DFT results

Compound, Symmetry, Theory, Remark, Result, experiment
BaLiAs, "P6_3/mmc, no. 194", r2SCAN+rVV10, -, formation enthalpy -1.19 eV per atom, -
Zr5Ir3N, P4/mmm, DFT (r2SCAN), -, V/N 17.2 Å3/atom, -
RbBaP, Pnma, hybrid DFT (HSE06), -, calculated band gap 1.90 eV, -
Ba8Ge, Fm-3m, DFT (r2SCAN), -, calculated band gap 0.00 eV, -
NaBa2(BO3)F2, P-421m, DFT (r2SCAN), -, net spin moment 0.00 μB/atom, -
stumpflite (PtSb), -, DFT (r2SCAN), -, V/N 20.9 Å3/atom, volume = 20.10 Å³/atom (diffraction)
Ru2NbTb, "Fm-3m, no. 225", hybrid DFT (HSE06), 4f levels left out, calculated band gap 0.00 eV, -
Os2ZrMg, "Fm-3m, no. 225", r2SCAN+rVV10, -, average C_abs/V of a small sphere in water (λ = 700–1350 nm) 4.6 μm² per μm³; average C_abs/V of a small sphere in water (λ = 400–700 nm) 15.6 μm² per μm³, -